DFT results

Calculations on MnTi2O6 (space group No. 136) with DFT-HSE06 yield a volume per atom of 10 Å^3/atom. Calculations on TaFe2Rh (space group No. 123) with DFT-r2SCAN yield an E_f of -0.2 eV per atom. With DFT-r2SCAN, we obtain for Na3TbHfO5 (space group No. 13) a crystallographic density Dx of 6.24 g cm⁻³ and a decomposition energy (negative if stable) of 18 meV/atom. Calculations on ordered Cs0.75Li0.25Ge (space group No. 62) with DFT-r2SCAN yield a volume per atom of 35 Å^3/atom. Calculations on CaPt3P2F2 (space group Pc) with DFT-r2SCAN (remark: the magnetic order is undecided) yield a total magnetic moment per atom of 0.0 μ_B/atom. Calculations on In5BiSe (space group No. 2) with r2SCAN+rVV10 yield a crystallographic density Dx of 7.47 g cm⁻³, a decomposition energy (negative if stable) of 30 meV/atom, an energy of cohesion of 2.81 eV per atom and an electronic DOS g(EF) of 0.36 per eV per atom. With DFT-r2SCAN, we obtain for InNbWN4 (space group No. 91) a total magnetic moment per atom of 0.0 μ_B/atom. With DFT-r2SCAN, we obtain for Cu7O3 (space group No. 123) an E_f of -0.2 eV per atom. With diffusion Monte Carlo on cohesion (with LDA's fixed nodes, against r2SCAN), we obtain for Al2Sb3F15 (space group P31m) a DMC correction to the cohesive energy of 0.02 eV per atom. With DFT-r2SCAN, we obtain for BeSO4 (space group I-4) a volume per atom of 12 Å^3/atom. Experiment gives it a volume of 11.59 Å³/atom (diffraction). Calculations on Pt2SnVSe6 (space group No. 58) with r2SCAN+rVV10 yield a crystallographic density Dx of 7.96 g cm⁻³, a decomposition energy (negative if stable) of 56 meV/atom, an energy of cohesion of 4.26 eV per atom and an electronic DOS g(EF) of 0.21 per eV per atom. With r2SCAN+rVV10, we obtain for IrSF (space group No. 105) a total magnetic moment per atom of 0.0 μ_B/atom.